Calculated properties

DSH gives AlB4N5 in I-4 a calculated lowest direct bandgap of 6.790 eV. vdW-DF gives 3R-AgAlO2 ((0001) in-plane biaxial strain of +0.5%) a calculated lowest direct bandgap of 3.166 eV. HISS predicts that hexagonal GeSb4Te7 ([1-100] axis strained uniaxially by +0.8%) has a calculated lowest direct bandgap of 0.588 eV. Experiment gives P2Zn (P41212) a smallest direct gap of 2.46 eV (optical spectra). DFT-HSE06 predicts that P2Zn in I4122 has a calculated lowest direct bandgap of 2.777 eV. DFT-HSE06 predicts that MgZnGeS4 in I-4 (+1.2% uniaxial strain along [110]) has a calculated lowest direct bandgap of 3.489 eV. DFT (LDA) gives C2Cl4S2 in P21/c (at a pressure of 6 GPa) a calculated lowest direct bandgap of 2.524 eV. DFT-HSE06 predicts that BiLi3S4 in I-42m has a calculated lowest direct bandgap of 2.188 eV, a hole effective mass m_h* harmonically averaged over directions of 0.669 m_0, a Voigt–Reuss–Hill shear modulus of 13.71 GPa, an isotropic Young's modulus in the Voigt–Reuss–Hill (VRH) scheme of 35.65 GPa, an elastic stiffness c11 of 39.25 GPa and an elastic stiffness c12 of 23.80 GPa. DD-r²SCANH predicts that Pt3Rb2Te4 in Fmmm has a calculated lowest direct bandgap of 1.863 eV.